InAl2As3 in P3m1, No. 156, constrained to the InAl2Sb3 lattice; MACE-MPA-0 (machine-learned potential); G_VRH 20.79 GPa; Young's modulus E in the Hill approximation 44.12 GPa; elastic stiffness c11 45.72 GPa; elastic stiffness c12 3.64 GPa; elastic stiffness c13 1.01 GPa; elastic stiffness c33 47.99 GPa
Fe3Ni5 in Pmm2, No. 25; PET-OMat-S (machine-learned potential); G_VRH 79.44 GPa; Young's modulus E in the Hill approximation 206.5 GPa
CSi2N4 in P2_1/m, No. 11; PET-OMAD-S (machine-learned potential); G_VRH 124.9 GPa; Young's modulus E in the Hill approximation 323.1 GPa; isotropic Poisson ratio (VRH) 0.294; Vickers hardness predicted by an empirical model 18.86 GPa; aggregate compressional wave velocity VP 11.44 km/s; polycrystalline transverse sound velocity 6.179 km/s
ordered In0.5Al0.5BN2 in P-4m2, No. 115; PET-OMat-S (machine-learned potential); G_VRH 134.6 GPa; Young's modulus E in the Hill approximation 336.5 GPa; elastic stiffness c11 435.0 GPa; elastic stiffness c12 60.25 GPa; elastic stiffness c13 152.2 GPa; elastic stiffness c33 429.9 GPa
ZrSiC2 in R3m, No. 160; PET-OMat-S (machine-learned potential); G_VRH 54.39 GPa; Young's modulus E in the Hill approximation 145.9 GPa; elastic stiffness c11 262.4 GPa; elastic stiffness c12 82.75 GPa; elastic stiffness c13 89.80 GPa; elastic stiffness c33 334.8 GPa
hexagonal WSi2 in P6222; r2SCAN; G_VRH 166.0 GPa; Young's modulus E in the Hill approximation 403.9 GPa; elastic stiffness c11 465.9 GPa; elastic stiffness c12 82.57 GPa; elastic stiffness c13 149.4 GPa; elastic stiffness c33 448.4 GPa [experimental value: WSi2 (I4/mmm): shear modulus 204 GPa, Young's modulus 468 GPa]
ordered Ga1.5Al0.5NP in P3m1, No. 156; PET-MAD-S 1.6 (machine-learned potential); G_VRH 65.07 GPa; Young's modulus E in the Hill approximation 164.8 GPa; elastic stiffness c11 198.3 GPa; elastic stiffness c12 69.94 GPa; elastic stiffness c13 66.59 GPa; elastic stiffness c33 263.8 GPa
hcp Ru in P63/mmc, at 4 GPa; GFN1-xTB (tight binding); G_VRH 158.3 GPa; Young's modulus E in the Hill approximation 389.0 GPa; elastic stiffness c11 452.7 GPa; elastic stiffness c12 129.8 GPa; elastic stiffness c13 118.7 GPa; elastic stiffness c33 511.7 GPa [experimental value: Ru (P63/mmc) at ambient pressure: shear modulus 172.6 GPa, Young's modulus 422 GPa (annealed), C12 188 GPa, C33 640.5 GPa; Ru (hcp, P63/mmc) at ambient pressure: C11 562.6 GPa (single crystal, 298 K, adiabatic), C13 168 GPa (300 K)]